DFT results

| Compound | Symmetry | Method | Computed bandgap [eV] | experimental value |
|---|---|---|---|---|
| Li2ZnSnS4 | I-4 | HSE06@PBE | 3.2 | Li2ZnSnS4 (phase not stated): band gap = 2.87 eV |
| tetragonal Ba2ZrTiO6 | #123 | PBE | 1.8 | Ba2ZrTiO6 (alloy, Pm-3m): band gap = 3.3 eV (diffuse reflectance) |